First-principles data

Compound & Symmetry & Case & Functional & Remark & Result & measured \\
\hline
RbGaBr6 & P1 & - & r2SCAN & - & computed lowest direct bandgap 2.525 eV & - \\
argentous fluoride & - & 2D sheet, +1% equibiaxial in-plane strain & AM05 & doubtful: the gap is so narrow that the bands may be crossed or inverted & computed lowest direct bandgap 1.226 eV & - \\
SiC & P3m1 & -2% biaxial strain in the (11-20) plane & GFN1-xTB (tight binding) & - & computed lowest direct bandgap 2.899 eV & unstrained SiC (3C, F-43m): smallest direct gap 6.0 eV (298 K) \\
Cd3Be2Se4Te & R3m & - & rMGGAC & - & computed lowest direct bandgap 1.157 eV & - \\
elemental nitrogen & C2/c, #15 & at 6 gigapascals & BEEF-vdW & - & computed lowest direct bandgap 6.990 eV & N2 (Pa-3): optical gap 8.5 eV (film, 6 K, VUV absorption) \\
KInF₃ & R3, #146 & - & evGW0@r2SCAN & - & computed lowest direct bandgap 6.816 eV & - \\
HfZr₂S₂Te₄ & Cm, #8 & (001) plane strained biaxially by +2.4% & HSE06+D3(BJ) & - & computed lowest direct bandgap 0.724 eV & - \\
Tl₂VSCl₅ & I4mm, #107 & (001) plane strained biaxially by +1% & HSE06 & - & computed lowest direct bandgap 2.076 eV; E(ε) − E(0) 0.187 meV atom⁻¹; mean in-plane normal stress in the tension-positive convention 0.163 GPa & - \\